{"formula": "monoclinic Sc3AlIn2N6", "sg": "C2/m", "xc": "DFT-PBEsol", "calculated direct gap Eg,dir [eV]": 0.896}
{"formula": "tetragonal LaRh2As2", "sg": "P4/nmm", "case": "-1.5% equibiaxial strain in (001)", "xc": "DFT-PBE", "DOS within ~0.2 eV of EF [states/eV per atom]": 0.642, "strain energy [meV per atom]": 4.414, "half-trace of the in-plane stress tensor (compression negative) [GPa]": -2.364}
{"formula": "orthorhombic BaSrZr2O6", "sg": "Pmm2", "case": "under uniaxial strain of +2.4% in the [001] direction, other dimensions fixed", "xc": "DFT (LDA)", "mean distance to the closest neighbouring atom [Å]": 2.187, "min. Zr–1NN distance [Å]": 2.030, "longest Zr bond length in the first coordination shell [Å]": 2.215}
{"formula": "cubic CsPbCl3", "sg": "Pm-3m", "case": "+0.8% equibiaxial strain in (111)", "xc": "GLLB-SC", "calculated direct gap Eg,dir [eV]": 3.321}
{"formula": "cubic Pb2ZrNbO6", "sg": "Fm-3m", "xc": "SevenNet-l3i5 (machine-learned potential)", "E_f [eV atom⁻¹]": -2.15}
{"formula": "orthorhombic Cd2SnGeAs4", "sg": "Aem2", "xc": "DFT (r2SCAN)", "energy difference ΔE with respect to the I-4 ordered configuration [meV per atom]": 37.86}
{"formula": "hexagonal BN", "sg": "P-6m2", "xc": "DFT (LDA)", "E_f [eV atom⁻¹]": 0.94, "measured": "BN (P63/mmc): formation enthalpy -1.299 eV/atom (powder, 298.15 K, fluorine bomb calorimetry)"}
{"formula": "triclinic YLaSiGeO7", "sg": "P1", "case": "+3.6% (010) biaxial strain, out-of-plane dimension fixed", "xc": "DFT-PBE", "electron band mass [m_e]": 0.49}
{"formula": "B2 RuAl", "sg": "Pm-3m", "case": "on the lattice of RuGa", "xc": "rev-vdW-DF2", "C44 [GPa]": 113.7, "ν (Hill average)": 0.272, "vL (polycrystal) [km/s]": 6.411, "speed of sound (shear waves, polycrystal) [km/s]": 3.589, "elastic-constant Debye temperature TD [K]": 494.9, "measured": "unstrained RuAl (Pm-3m): Poisson's ratio 0.28 (polycrystal, experimental column of Table 8)"}
{"formula": "rhombohedral Yb2RbTlS2Se2", "sg": "R3m", "xc": "DFT-PBEsol", "remark": "doubtful", "DOS within ~0.2 eV of EF [states/eV per atom]": 1.630}
{"formula": "rhombohedral WMo", "sg": "R3", "case": "-3.6% equibiaxial strain in (10-10)", "xc": "MACE-MPA-0 (machine-learned potential)", "strain energy [meV per atom]": 38.27, "half-trace of the in-plane stress tensor (compression negative) [GPa]": -12.17}
{"formula": "trigonal MgGeN2", "sg": "P3m1", "case": "-1.5% equibiaxial strain in (0001)", "xc": "PBE+D3(BJ)", "V/N [A^3/atom]": 11.7}
{"formula": "monoclinic SnSi7", "sg": "Pm", "case": "-1% equibiaxial strain in (001)", "xc": "DFT-PBE", "V/N [A^3/atom]": 21.8}
{"formula": "tetragonal LaAuAl3", "sg": "I4mm", "xc": "DFT-PBE", "remark": "without LO-TO splitting", "top zone-centre optical mode [1/cm]": 335}
{"formula": "monoclinic Au3CuSn4", "sg": "C2/m", "case": "+1% equibiaxial strain in (001)", "xc": "DFT (r2SCAN)", "V/N [A^3/atom]": 22.1}
{"formula": "tetragonal ZrWN2", "sg": "P4/mmm", "xc": "WC", "DOS within ~0.2 eV of EF [states/eV per atom]": 0.532, "average vF [10⁵ m/s]": 5.991}
{"formula": "B1 LiBr", "case": "external pressure of 10 GPa", "xc": "DFT-PBEsol", "V/N [A^3/atom]": 16.0, "measured": "LiBr (Fm-3m) at ambient pressure: volume 20.81 Å³/atom (diffraction)"}
{"formula": "Nowotny–Juza LiZnP", "xc": "DFT-PBE", "orientationally averaged effective hole mass (harmonic average) [m_e]": 0.221, "Voigt–Reuss–Hill shear modulus [GPa]": 51.04, "E_VRH [GPa]": 120.9, "C11 [GPa]": 125.4, "C12 [GPa]": 32.95}
{"formula": "hexagonal Pd4GeSi", "sg": "P-6m2", "xc": "DFT-PBE", "mass density [g/cm³]": 9.791, "mean distance to the closest neighbouring atom [Å]": 2.572, "a-axis lattice constant [Å]": 4.255, "lattice parameter c [Å]": 5.694, "average distance from the Pd site to its first coordination shell [Å]": 2.795}
{"formula": "monoclinic Ni4GeSi3", "sg": "Pm", "case": "+1.6% equibiaxial strain in (001)", "xc": "LDA (VWN)", "DOS within ~0.2 eV of EF [states/eV per atom]": 0.281}
{"formula": "orthorhombic Ta2CrSi6", "sg": "C222", "xc": "DFT-PBE", "V/N [A^3/atom]": 13.8}
{"formula": "InGe2TaTe8", "sg": "Cm", "case": "+0.75% uniaxial strain along [010]", "xc": "rev-vdW-DF2", "DOS within ~0.4 eV of EF [states/eV per atom]": 0.360, "strain energy [meV per atom]": 0.120, "uniaxial stress (tension positive) [GPa]": 0.398}
{"formula": "rhombohedral Ti2VTa2C5", "sg": "R-3m", "case": "-0.75% equibiaxial strain in (0001)", "xc": "DFT-PBE", "remark": "doubtful: the k-mesh, or the interpolation on it, may be too coarse", "DOS within ~0.2 eV of EF [states/eV per atom]": 0.331}
{"formula": "orthorhombic VSnSb", "sg": "Fddd", "xc": "DFT-PBE", "V/N [A^3/atom]": 20.3}
{"formula": "ZrGa2-type TiAl2", "case": "-3.6% (001) biaxial strain, out-of-plane dimension fixed", "xc": "DFT-PBE", "mean distance to the closest neighbouring atom [Å]": 2.656, "min. Ti–1NN distance [Å]": 2.645, "longest Ti bond length in the first coordination shell [Å]": 2.881}
{"formula": "orthorhombic GeTiO4", "sg": "Cmmm", "xc": "mBJ", "calculated direct gap Eg,dir [eV]": 2.438}
{"formula": "cubic ZrO2", "xc": "rigid-ion Morse (force field)", "remark": "without LO-TO splitting", "top zone-centre optical mode [1/cm]": 714, "measured": "ZrO2 (monoclinic, P21/c): highest zone-centre phonon 753 cm⁻¹ (powder, Raman spectroscopy)"}
{"formula": "trigonal WSnS4", "sg": "P-3m1", "xc": "PET-OMat-S (machine-learned potential)", "remark": "doubtful: it includes the strain energy of another functional's geometry", "E_f [eV atom⁻¹]": -0.34}
{"formula": "cubic MnTl2O4", "sg": "Fd-3m", "xc": "PBE+U", "V/N [A^3/atom]": 15.1}
{"formula": "Ba2LaTaO6", "sg": "Fm-3m", "xc": "PET-MAD-S 1.6 (machine-learned potential)", "compression modulus [GPa]": 124}
{"formula": "SnO2", "sg": "R32", "xc": "rigid-ion Morse (force field)", "V/N [A^3/atom]": 29.0, "measured": "SnO2 (P42/mnm): volume 11.92 Å³/atom (diffraction)"}
{"formula": "trigonal Ga2AlN3", "sg": "P3m1", "xc": "DFT (LDA)", "calculated direct gap Eg,dir [eV]": 2.362, "measured": "Ga2AlN3 (alloy, P63mc): band gap 4.09 eV (film, photoluminescence peak)"}